According to hybrid DFT (HSE06), a slab model of the (010) surface of InScYN3 (~7 Å thick, indexed on the ordered crystal's axes, outermost Y replaced by Lu) has a calculated band gap of 2.26 eV.
At the PBE+D3(BJ) level, an isolated sheet of α-silver(II) fluoride [No. 61] (2 layers thick) shows a calculated band gap of 0.00 eV. Experiment gives bulk AgF2 (alpha-AgF2, Pbca) a band gap of 2.2 eV (ceramic, spectroscopic ellipsometry).
At the DFT (PBEsol) level, the (010) surface plane of vanadium dioxide (VO2) [No. 62] (t_film = 5.7 Å) shows a calculated band gap of 0.00 eV. In experiments on bulk VO2 (monoclinic), the band gap is 0.7 eV (semiconducting phase below 68 C).
At the PBE+D3(BJ) level, a sheet of WSeS [C2/m] (2 layers) shows a calculated band gap of 1.28 eV. In experiments on WSeS (P3m1), the optical gap is 1.89 eV (film, 1 layer, 4 K, reflectance contrast and photoluminescence).
At the PBE+U level, the α-vanadium pentoxide (010) surface (t_film = 11.6 Å) shows a calculated band gap of 1.66 eV. Measurements on bulk V2O5 (Pmmn) find a band gap of 2.34 eV.
According to hybrid DFT (HSE06), an isolated sheet of ZrHf3S4Se4 [No. 6] (1L) has a calculated band gap of 1.37 eV.
At the HSE06@PBE level, an isolated sheet of BiBaS2F shows a calculated band gap of 1.43 eV.
At the HSEsol level, the α-tin monosulfide (010) surface [No. 62] (t_film = 8.0 Å) shows a calculated band gap of 1.56 eV. In experiments on bulk SnS (Pnma), the band gap is 1.08 eV (300 K, optical absorption).
According to DFT (r2SCAN), 1T-niobium diselenide has a calculated band gap of 0.00 eV. In the lab, NbSe2 (2H, P63/mmc) shows a band gap of 0 eV (a metal, no gap).
At the DFT (r2SCAN) level, the (100) surface plane of scandium oxide (Sc2O3) [No. 12] (t_film = 16.9 Å) shows a calculated band gap of 4.30 eV. In experiments on bulk Sc2O3 (bixbyite, Ia-3), the band gap is 6.3 eV.
At the DFT (PBEsol) level, the rhombohedral bismuth (0001) surface (t_film = 15.3 Å) shows a calculated band gap of 0.00 eV. In experiments on bulk Bi (R-3m), the smallest direct gap is 0.01 eV (0 K, L-point gap of a semimetal, indirect band overlap).
At the HSE06@PBE level, the cubic gallium arsenide (110) surface (t_film = 22.4 Å) shows a calculated band gap of 1.12 eV. In the lab, bulk GaAs (zincblende, F-43m) shows a band gap of 1.42 eV (297 K, earlier measurement quoted from literature).